We ran r²SCAN on ZrGeN$_2$ in P4/mmm, tetragonal and found that its volume is 12.1 Å³ per atom.
We ran GFN1-xTB (tight binding) on Bi$_2$Se in I4$_1$/amd, tetragonal (uniaxial [001] strain of +0.5%) and found that its volume is 30.3 Å³ per atom.
We ran AM05 on TaNbC2 in P-6 (at 2.5 GPa) and found that its volume is 11.8 Å³ per atom.
We ran GGA-PBEsol on IrCo3GeSi3 in R3 (+2% uniaxial strain along [11-20]) and found that its energy relative to the unstrained structure is 3.479 meV atom⁻¹ and its tension-positive uniaxial stress is 4.764 GPa.
When a nanosheet of SnCdO$_2$ is calculated with GGA-PBE (remark: doubtful), the ionisation energy is 3.69 eV.
When MgZn4O5 in R3m is calculated with GGA-PBE, the formation enthalpy is -1.67 eV atom⁻¹.
We ran revPBE on AlCu$_2$Ag in F$\bar{4}$3m, cubic and found that its volume is 14.5 Å³ per atom.
When C15 ZrMo2 in Fd-3m (+1.6% biaxial strain in the (001) plane, other dimensions held) is calculated with PET-OMat-S (machine-learned potential) (remark: without LO-TO splitting), the highest phonon wavenumber at q = 0 (without LO–TO splitting) is 300 cm⁻¹.
When Ru$_4$C$_3$Si in R3, rhombohedral is calculated with GGA-PBE, the calculated VBM–CBM gap is 0.00 eV.
When RbKNb2O6 in P4/mmm (+0.8% uniaxial strain along [001]) is calculated with B3LYP, the calculated E$_g$ (direct) is 3.187 eV.
We ran MACE-MPA-0 (machine-learned potential) on Te$_2$MoO$_9$ in P$\bar{3}$m1, trigonal (remark: without LO-TO splitting) and found that its highest phonon wavenumber at q = 0 (without LO–TO splitting) is 890 cm⁻¹.
When fluorite hafnium dioxide is calculated with GGA-PBE, the energy per atom referenced to the Pca21 structure is 61.73 meV atom⁻¹.
We ran GGA-PBEsol on TiHfC in R3m, rhombohedral (+1% (10$\bar{1}$0) biaxial strain) and found that its unit-cell edge length a is 3.166 Å, its c is 15.05 Å, its ρ$_{calc}$ is 9.022 g/cm3, its mean nearest-neighbour distance is 2.155 Å, its d$_{min}$(C–first shell) is 2.105 Å and its longest C bond length in the first coordination shell is 2.269 Å.
We ran GGA-PBEsol on PbSb2O6-type calcium metaantimonate (uniaxial [1$\bar{1}$00] strain of +0.75%) and found that its unit-cell edge length a is 5.296 Å, its c is 5.014 Å, its ρ$_{calc}$ is 5.204 g/cm3, its mean nearest-neighbour distance is 2.047 Å, its d$_{min}$(Ca–first shell) is 2.393 Å and its longest Ca bond length in the first coordination shell is 2.400 Å. When unstrained CaSb2O6 (P-31m) is measured, a = 5.22, c = 5.01 Å.
When Eu2CrMnBi4 in Imm2 is calculated with r²SCAN, the formation enthalpy is -0.55 eV atom⁻¹.
When copper magnesium tin sulfide in I$\bar{4}$, tetragonal is calculated with GGA-PBEsol, the calculated E$_g$ (direct) is 0.221 eV. As measured, Cu2MgSnS4 (I-4) has a band gap of 1.55 eV (film, optical absorption).